Simulation summary

BaCd2PtSi (I4mm); r²SCAN; resistivity from phonons at 300 K (in the basal plane) 32.93 μΩ cm; resistivity from phonons at 300 K (along c) 12.78 μΩ cm; electron-phonon coupling constant λ 0.306; electrons' mean free path at 300 K 10.85 nm
BaPdSb (P-6m2); GGA-PBEsol (remark: doubtful: two programs disagree under PBEsol); resistivity from phonons at 300 K (in the basal plane) 24.35 μΩ cm; resistivity from phonons at 300 K (along c) 264.4 μΩ cm; electron-phonon coupling constant λ 0.521
Y₂PdAl₆ (P3̄m1, #164); r²SCAN; resistivity from phonons at 300 K (in the basal plane) 29.40 μΩ cm; resistivity from phonons at 300 K (along c) 32.01 μΩ cm; electron-phonon coupling constant λ 0.395; electrons' mean free path at 300 K 6.637 nm
Sc₆O (P3̄1m, #162); r²SCAN; resistivity from phonons at 300 K (in the basal plane) 144.2 μΩ cm; resistivity from phonons at 300 K (along c) 36.06 μΩ cm; electron-phonon coupling constant λ 0.498; electrons' mean free path at 300 K 1.858 nm
Ta₄CP₂N (P3̄m1, #164), constrained to the V₄CP₂N lattice; GGA-PBEsol; resistivity from phonons at 300 K (in the basal plane) 27.87 μΩ cm; resistivity from phonons at 300 K (along c) 16.82 μΩ cm; electron-phonon coupling constant λ 0.887; electrons' mean free path at 300 K 4.724 nm
BaCuInSn (R3m, #160), constrained to the BaPdInSn lattice; r²SCAN; resistivity from phonons at 300 K (in the basal plane) 44.99 μΩ cm; resistivity from phonons at 300 K (along c) 106.3 μΩ cm; electron-phonon coupling constant λ 0.346; electrons' mean free path at 300 K 8.257 nm
Mo2C (P-3m1); r²SCAN; resistivity from phonons at 300 K (in the basal plane) 15.25 μΩ cm; resistivity from phonons at 300 K (along c) 9.050 μΩ cm; electron-phonon coupling constant λ 0.493; electrons' mean free path at 300 K 6.465 nm; vs experiment: Mo2C (Pbcn): electron–phonon coupling constant 0.51 (polycrystal, by McMillan's formula, inverted McMillan formula); Mo2C (hexagonal, P63/mmc): resistivity 41 μΩ cm (single crystal, along c, approximate, annealed at 2200 C for 4 h); Mo2C (phase not stated): resistivity 57 μΩ cm
WRh₃ (P6₃/mmc, #194); GGA-PBEsol; resistivity from phonons at 300 K (in the basal plane) 20.51 μΩ cm; resistivity from phonons at 300 K (along c) 16.99 μΩ cm; electron-phonon coupling constant λ 0.373; electrons' mean free path at 300 K 6.976 nm